optB88-vdW run on HfS2 (P-3m1, no. 164), with the lattice vectors of HfSe2 finished: calculated bandgap = 1.5 eV; vs expt.: unstrained HfS2 (1T layered, P-3m1): band gap 2.0 eV
revPBE run on HfSr2GeO6 (Fm-3m, no. 225) finished: hole effective mass mh* harmonically averaged over directions = 1.204 m₀
GGA-PBEsol run on ZrSrO3 (Amm2, no. 38) (remark: without LO-TO splitting) finished: highest phonon wavenumber at q = 0 (without LO–TO splitting) = 563 cm⁻¹
GGA-PBEsol run on CdZnO2 (R3m) finished: min. optical phonon freq. at Γ (imag. as negative) = 60.95 cm⁻¹
CHGNet 0.3.0+D3(BJ) (machine-learned potential) run on ordered Na0.25Li0.75Ta0.5Nb0.5O3 (Cm, no. 8), +1.5% (001) biaxial strain finished: mean atomic volume = 15 Å³/atom
LDA run on CoCuSe2 (P3m1, no. 156) (remark: not the ground state; doubtful: it includes the strain energy of another functional's geometry) finished: formation energy from the elements = 0.0 eV per atom
MACE-MPA-0+D3(BJ) (machine-learned potential) run on antiperovskite SnCa3O, +1.5% (001) biaxial strain finished: mean atomic volume = 23 Å³/atom; vs expt.: unstrained SnCa3O (Pm-3m): volume 22.59 Å³/atom (diffraction)
GGA-PBE run on Mn2ZnSi2 (Pmma, no. 51) finished: formation energy from the elements = -0.2 eV per atom